Calculated properties

When FeNi3 (Pm-3m) is measured, the ordered moment is 2.97 μB (Cu3Au type, for Fe, ordered, neutron diffraction).
Task: estimate the WC result for awaruite (FeNi3).
Answer: density of states within about 0.2 eV of the Fermi level 0.762 states/eV per atom, spin polarisation near the Fermi level -58.13 % and largest spin moment on one atom 2.905 μB

Q: What does GGA-PBE give for Ag3Ga5 (Amm2) (remark: doubtful: it includes the strain energy of another functional's geometry)?
A: The energy of formation is 0.02 eV/atom.

Experiment gives unstrained InP (F-43m) a volume of 25.03 Å³/atom (diffraction).
Q: What does GGA-PBE give for zincblende indium phosphide (F-43m) (biaxially strained by +1% in the (001) plane)?
A: The volume is 26.7 Å³/atom.

Task: estimate the GGA-PBE result for Fe3Co10Ni (P3m1).
Answer: net moment 1.65 μB/atom